DFT results

## Pb2Hg3S5 [I-4m2]
PET-MAD-S 1.6 (machine-learned potential) results
E_f: -0.3 eV atom⁻¹

## NdSH [#129]
PBE results
shear modulus (VRH average): 44.84 GPa
aggregate Young's modulus Y (VRH): 111.7 GPa
elastic modulus C11: 147.7 GPa
elastic modulus C12: 51.20 GPa
elastic modulus C13: 49.78 GPa
elastic modulus C33: 85.59 GPa

## Fe4Ni [#69], biaxial ε∥ = -2%, (001) plane
PET-OMat-S (machine-learned potential) results
atomic volume: 11 Å³/atom

## ScAlIn2O6 [#146], biaxial ε∥ = -1.2%, (10-10) plane
r2SCAN results
lattice parameter c: 13.85 Å
crystallographic density Dx: 5.939 g/cm³
mean nearest-neighbour distance: 1.972 Å
shortest center-to-vertex distance in the Sc coordination polyhedron: 2.033 Å
maximum first-shell Sc–neighbour separation r_max: 2.210 Å
(10-10) out-of-plane strain: 0.967 %

## ordered Zr0.25Ti0.75O2 [#8], biaxial ε∥ = +1.6%, (100) plane
LDA results
atomic volume: 12 Å³/atom

## LuYTa2O8 [#5]
PBEsol results
calculated minimum direct band gap: 4.193 eV

## ordered Si0.5Ge0.3Sn0.2 [#160], at 0.5 GPa
PBEsol results
lattice parameter a: 3.985 Å
lattice parameter c: 50.21 Å
crystallographic density Dx: 4.298 g/cm³
mean nearest-neighbour distance: 2.431 Å
shortest center-to-vertex distance in the Ge coordination polyhedron: 2.391 Å
maximum first-shell Ge–neighbour separation r_max: 2.627 Å

## ordered Cd0.5Hg0.5S [#115], uniaxial strain ∥ [110]: +1%
Stillinger-Weber (force field) results
atomic volume: 25 Å³/atom

## ordered CuGa0.5Al0.5O2 [#7]
r2SCAN results
average electron effective mass: 0.63 m0

## TiSnSe4 [#10]
PBE+D3(BJ) results
remark: without LO-TO splitting
highest Γ-point phonon frequency: 273 cm-1

## Ba2MgB6O12 [R-3], at 4.5 GPa
GLLB-SC results
average electron effective mass: 0.54 m0

## SnMoS2Se2 [P3m1], +0.8% biaxial strain in the (0001) plane
PBE+D3(BJ) results
atomic volume: 21 Å³/atom

## Si5Ge7 [#143]
GFN1-xTB (tight binding) results
shear modulus (VRH average): 36.97 GPa
aggregate Young's modulus Y (VRH): 95.30 GPa
elastic modulus C11: 130.8 GPa
elastic modulus C12: 52.80 GPa
elastic modulus C13: 40.55 GPa
elastic modulus C33: 147.1 GPa

## Sr2MnFeO6 [#225], at 5 GPa
SevenNet-l3i5 (machine-learned potential) results
atomic volume: 12 Å³/atom

## NaLi5Bi2 [P3m1]
LDA results
remark: without LO-TO splitting
highest Γ-point phonon frequency: 389 cm-1

## L12 Au3Cu, uniaxial strain ∥ [001]: +1%
r2SCAN+D4 results
atomic volume: 16 Å³/atom
experiment: unstrained Au3Cu (Pm-3m): volume = 15.58 Å³/atom (diffraction)

## distorted inverse spinel lithium copper vanadate, biaxial ε∥ = -3%, (010) plane
PBEsol results
magnetic moment: 0.1 μB per atom
experiment: unstrained LiCuVO4 (Imma): saturation moment per atom = 0.1643 μB (single crystal, in a saturating field, along c, 1.3 K, pulsed-field magnetisation)

## Cu2CoAl [#164]
PBE results
lattice parameter a: 2.630 Å
lattice parameter c: 8.371 Å
crystallographic density Dx: 7.052 g/cm³
mean nearest-neighbour distance: 2.575 Å
shortest center-to-vertex distance in the Co coordination polyhedron: 2.565 Å
maximum first-shell Co–neighbour separation r_max: 2.630 Å

## Sc2TaNbO8 [P2]
r2SCAN results
avg. NN distance at the Sc site (8 neighbors): 2.393 Å

## YSeH [P-6m2], +1.5% biaxial strain in the (0001) plane
PBE results
remark: without LO-TO splitting
highest Γ-point phonon frequency: 984 cm-1

## SnGe2Se3 [#12]
PBE results
lattice parameter a: 21.28 Å
unit-cell parameter b: 4.095 Å
lattice parameter c: 7.136 Å
crystallographic density Dx: 5.671 g/cm³
mean nearest-neighbour distance: 2.832 Å
angle between the a and c axes of the conventional cell: 109.4 degrees

## ordered Sn0.5Si0.5O2 [#164]
MACE-MPA-0 (machine-learned potential) results
atomic volume: 22 Å³/atom

## ScInAlN3 [P3m1], -0.75% uniaxial strain along [11-20]
PBEsol results
hole eff. mass (directional harmonic avg.): 0.667 m0
E_strain: 0.638 meV atom⁻¹
uniaxial stress (tension positive): -2.533 GPa

## LaScBiAlO6 [R3], -2.4% uniaxial strain along [1-100]
PBE results
E_strain: 4.633 meV atom⁻¹
uniaxial stress (tension positive): -4.500 GPa

## ZnGeO2 [Cmc21]
LDA results
hole eff. mass (directional harmonic avg.): 0.675 m0

## Li2RhAl [F-43m], +3.6% uniaxial strain along [110]
vdW-DF results
remark: doubtful
E_strain: 5.797 meV atom⁻¹

## WMo2N3 [#187], uniaxial strain ∥ [0001]: -3%
revTPSS results
average DOS within approximately ±0.4 eV of the Fermi level: 0.426 states/eV per atom

## ordered CrICl0.5Br1.5, two-dimensional crystal, biaxially strained in plane by +0.5%
HSE06 results
magnetic moment: 0.8 μB per atom

## ZrSSe, sheet
PBE+SOC results
conduction band minimum below the vacuum level: 5.2 eV

## Hf2Zr2CN3 [#187]
PBE results
calculated Eg: 0.0 eV

## ordered SrHf0.5Zr0.5O3 [#87]
MACE-MPA-0 (machine-learned potential) results
E_f: -3.5 eV atom⁻¹

## double perovskite Ba2CaMoO6
PBE results
atomic volume: 15 Å³/atom
experiment: volume = 14.71 Å³/atom (diffraction)